First-principles data

compound  space group  functional  electronic band gap at the r2SCAN level without SOC [eV]  measured
AsF12LiXe3  P2_1  r²SCAN  3.70  -
Fr2PdTe2  Immm  r²SCAN  0.94  -
C8H17N3O5  P2_1  r²SCAN  5.18  -
discandium trisulfide (Sc2S3)  R-3m  r²SCAN  2.02  Sc2S3 (Fddd): band gap = 2.53 eV (powder, diffuse reflection spectroscopy)